Calculated properties

formula; symmetry; system; experiment; theory; remark; result
ilmenite CdSnO3; R-3; +2.4% uniaxial strain along [0001]; -; PET-OMAD-S+D3(BJ) (machine-learned potential); -; average volume per atom 12.9 Å^3/atom
NbWSe4; -; sheet; -; DFT-r2SCAN; -; mean density of states in a window of roughly ±0.2 eV centred on EF 0.469 states/eV per atom
GaAl4Sb5; Imm2; (010) in-plane biaxial strain of -0.75%; -; DFT-PBEsol; -; "total energy per atom referenced to zero strain 1.149 meV per atom; avg. in-plane stress (+ = tension) -0.823 GPa"
simple cubic elemental silicon; -; at 5 GPa; Si (Fd-3m) at ambient pressure: volume 20.02 Å³/atom (298 K, diffraction); DFT-PBEsol; -; average volume per atom 15.2 Å^3/atom
W2Se3S; -; sheet, strained +1.2% along both in-plane axes; -; HSE06@PBE; doubtful; electron affinity (EA) 3.30 eV
tungsten(IV) telluride; -; sheet, strained -0.75% along both in-plane axes; -; DFT-PBE; -; IP 4.66 eV
ZrAgZnC2; I-4m2; (001) in-plane biaxial strain of -2.4%; -; revPBE; -; "mean density of states in a window of roughly ±0.2 eV centred on EF 0.446 states/eV per atom; total energy per atom referenced to zero strain 13.98 meV per atom; avg. in-plane stress (+ = tension) -4.769 GPa"
thallium bismuth diselenide; R-3m; (0001) in-plane biaxial strain of -2.4%; unstrained TlBiSe2 (rhombohedral, R-3m): a = 4.24, c = 22.33 Å (hexagonal axes); DFT-PBEsol; -; "unit-cell edge length a 4.139 Å; unit-cell edge length c 22.80 Å; calculated density 8.416 g/cm3; mean NN distance 2.993 Å; shortest bond length from Tl to its first coordination sphere 3.184 Å; longest Tl bond length in the first coordination shell 3.184 Å"
yttrium orthoscandate; R3c; -; -; DFT-PBEsol; -; average volume per atom 12.7 Å^3/atom
KYOS; Pmm2; -; -; SevenNet-0+D3(BJ) (machine-learned potential); -; average volume per atom 26.7 Å^3/atom
TaWAs2; Pmm2; (100) in-plane biaxial strain of -3.6%; -; DFT-r2SCAN; -; "mean density of states in a window of roughly ±0.2 eV centred on EF 0.367 states/eV per atom; average vF 4.371 10⁵ m/s; total energy per atom referenced to zero strain 55.29 meV per atom; avg. in-plane stress (+ = tension) -14.63 GPa"
WMoO6; Imma; at 3 GPa; -; DFT-r2SCAN; -; computed lowest direct band-gap energy E_dir 0.497 eV
ZnSiS3; -; sheet; -; rev-vdW-DF2; -; "unit-cell edge length a 3.478 Å; mean NN distance 2.311 Å; distance between the outermost atomic planes 5.971 Å"
ε-tungsten hemicarbide; -; +3% equibiaxial strain in (0001), other strain components zero; unstrained W2C (orthorhombic, Pbcn): band gap 0 eV (metallic, no gap); DFT-r2SCAN; -; computed E_gap 0.00 eV
LaYAl2O6; P4/mmm; -; -; r2SCAN+D3(BJ)-ATM; -; average electron effective mass 0.52 m_e
γ′-TaCo3; -; -; -; EAM (force field); without LO-TO splitting; highest phonon wavenumber at q = 0 (without LO–TO splitting) 285 cm-1
LuYOsCu; F-43m; -; -; DFT-PBEsol; -; frequency of the lowest Γ-point optical mode (negative values denote imaginary frequencies) 103.4 cm-1
AuGaSSe; Pmm2; -; -; PBE+D3(BJ); -; "mean density of states in a window of roughly ±0.2 eV centred on EF 0.150 states/eV per atom; average vF 3.262 10⁵ m/s"
TiGeO4; Cmmm; (100) in-plane biaxial strain of +1%; -; DFT-PBE; -; "unit-cell edge length a 6.452 Å; cell length b 6.570 Å; unit-cell edge length c 2.949 Å; calculated density 4.901 g/cm3; mean NN distance 1.941 Å; shortest bond length from Ti to its first coordination sphere 1.950 Å"
Hf4Ti2SiGeO16; P-4m2; -; -; MACE-MPA-0+D3(BJ) (machine-learned potential); -; bulk modulus B0 213 GPa
L10 CuAu; -; -; -; DFT-PBE; doubtful; average vF 9.115 10⁵ m/s
ZrRuSi; P-62m; (11-20) in-plane biaxial strain of +2%; unstrained ZrRuSi (P-62m): a = 6.684, c = 3.672 Å; DFT-r2SCAN; -; "unit-cell edge length a 6.756 Å; unit-cell edge length c 3.771 Å; calculated density 7.497 g/cm3; mean NN distance 2.592 Å; shortest bond length from Zr to its first coordination sphere 2.751 Å; longest Zr bond length in the first coordination shell 3.112 Å"
Mg3Zn3S5Se; P3m1; -; -; DFT-PBE; -; average electron effective mass 0.20 m_e
rocksalt barium monoselenide; Fm-3m; (001) in-plane biaxial strain of -0.75%; -; PET-OMAD-S (machine-learned potential); -; "total energy per atom referenced to zero strain 1.267 meV per atom; avg. in-plane stress (+ = tension) -0.784 GPa"
ZrNb2CN2; P3m1; -; -; PET-OMAD-S (machine-learned potential); -; average volume per atom 11.1 Å^3/atom
Sn2Ge2Se5S3; -; sheet, strained +2.4% along both in-plane axes; -; DFT-PBEsol; doubtful; electron affinity (EA) 5.75 eV
PFeNi2O6; R3; -; -; MACE-MPA-0 (machine-learned potential); -; elastic modulus C44 88.09 GPa
InGa3SeS3; P3m1; -1% uniaxial strain along [0001]; -; r2SCAN0; -; computed E_gap 2.90 eV
Mn2ZnHgSb4; P-3m1; -; -; DFT-PBEsol; not the ground state; net spin moment 0.63 μB/atom
PtNiS2; Pmmm; -; -; DFT-PBEsol; -; longest Ni bond length in the first coordination shell 2.163 Å
CoNi2Sn6; I4/mmm; -; -; DFT-PBE; -; "mean density of states in a window of roughly ±0.2 eV centred on EF 0.433 states/eV per atom; Hill shear modulus 32.31 GPa; Hill-averaged Young's modulus 85.28 GPa; elastic modulus C11 119.4 GPa; elastic modulus C12 67.15 GPa; elastic modulus C13 50.30 GPa"
NbMo3C2N2; P3m1; (0001) in-plane biaxial strain of +3.6%; -; DFT-r2SCAN; -; "unit-cell edge length a 3.009 Å; unit-cell edge length c 11.23 Å; calculated density 8.160 g/cm3; mean NN distance 2.205 Å; shortest bond length from Mo to its first coordination sphere 2.175 Å; longest Mo bond length in the first coordination shell 2.280 Å"